## Mg₂CdSn₅O₈ (Pm), at a pressure of 6 GPa
r²SCAN+D3(BJ) results
lattice constant a: 7.953 Å
lattice constant b: 3.471 Å
lattice constant c: 9.051 Å
density: 6.070 g/cm³
mean distance to the nearest neighbour: 2.068 Å
shortest distance from Cd to its first shell of neighbours: 2.226 Å

## monoclinic CoSb₂
DFT-PBE results
lattice constant a: 6.531 Å
lattice constant b: 6.411 Å
lattice constant c: 6.567 Å
density: 8.204 g/cm³
mean distance to the nearest neighbour: 2.538 Å
β of the conventional cell: 117.1 °
lab value: a = 6.508, b = 6.388, c = 6.543 Å (powder, on the paper's own axes), density 8.37 g/cm³ (arsenopyrite, 298 K)